With rVV10, we obtain for ordered Hf0.2Zr0.8Se1.4Te0.6 (#156) a formation enthalpy of -1.2 eV/atom. Calculations on Ba4O3 (P-43m) with PBEsol yield a formation enthalpy of -2.2 eV/atom. With LDA, we obtain for the Hf-Ga-Al compound HfGaAl (#129) a formation enthalpy of -0.4 eV/atom. Calculations on a nanosheet of iridium cobalt telluride (IrCo3Te8) (#12) (1 layer) with HSE06 (remark: doubtful: it includes the strain energy of another functional's geometry) yield a formation enthalpy of -0.2 eV/atom. Calculations on the La-Zn-Bi compound La6ZnBi2 (#189) with PET-OMat-S (machine-learned potential) yield a formation enthalpy of -0.5 eV/atom. With r2SCAN, we obtain for ordered W0.5Mo0.5PSb (#8) a formation enthalpy of -0.1 eV/atom. With r2SCAN, we obtain for ordered Sr1.5Ca0.5AuP (#8) a formation enthalpy of -1.0 eV/atom. In the lab, SiSe2 (Ibam) shows a formation enthalpy of -180 kJ/mol (298 K, thermochemical tables). With vdW-DF3-opt2, we obtain for SiSe2 (silicon diselenide) (#14) a formation enthalpy of -0.4 eV/atom.